| Compound | Symmetry | System | Theory | Remark | Electron effective mass m* [m0] | experiment |
|---|---|---|---|---|---|---|
| ZrTi3O8 | Pmmm | - | GGA-PBEsol | - | 0.92 | - |
| ordered Ge0.25Si0.75 | P2/m | -0.5% uniaxial strain along [100] | GLLB-SC | - | 0.27 | - |
| ordered Hf0.25Ti0.75O2 | C2/m | +1.5% shear strain between [100] and [010] | GGA-PBEsol | doubtful | 0.91 | - |
| SiGeAs2O | P21 | - | GGA-PBEsol | - | 0.31 | - |
| intermetallic RuTl3 | P42/mnm | - | SCAN | - | 1.04 | - |
| Ge2Sb2S5 | P-3m1 | - | GGA-PBE | - | 0.22 | - |
| HfSi2O6 | C2 | -0.8% biaxial strain in the (001) plane | GGA-PBE | - | 0.55 | - |
| Sn2AsBr | Pmn21 | - | rev-vdW-DF2 | doubtful: the gap is so narrow that the bands may be inverted | 0.19 | - |
| sodium chromite | C2/m | -3% biaxial strain in the (001) plane | mBJ | doubtful | 2.03 | - |
| β-BiI | C2/m | +4.5% biaxial strain in the (001) plane | r2SCAN+rVV10 | - | 0.17 | BiI (C2/m): electron mass = 0.15 m_e (2.6e+18 carriers per cm³, in the basal plane, Shubnikov-de Haas cyclotron mass) |
| indium gallium aluminum phosphide InGa2Al2P5 | Imm2 | -1.2% biaxial strain in the (010) plane | revTPSS | - | 0.35 | - |
| Sc2GeSiO7 | Cm | - | GGA-PBEsol | doubtful | 2.40 | - |
| HfSSe | R3m | -1% uniaxial strain along [1-100] | GGA-PBE | doubtful: the gap is so narrow that the bands may be inverted | 0.26 | - |
| scandium aluminum nitride Sc5Al2N7 | R-3m | - | WC | doubtful: the gap is so narrow that the bands may be inverted | 0.28 | - |
| antiferrodistortive strontium titanate | - | - | AM05+U | - | 0.65 | electron mass = 1.5 m_e (single crystal, quantum oscillations) |
| potassium cobalt oxide KCoO2 | Cmme | +1% biaxial strain in the (110) plane | GGA-PBEsol | doubtful | 2.90 | - |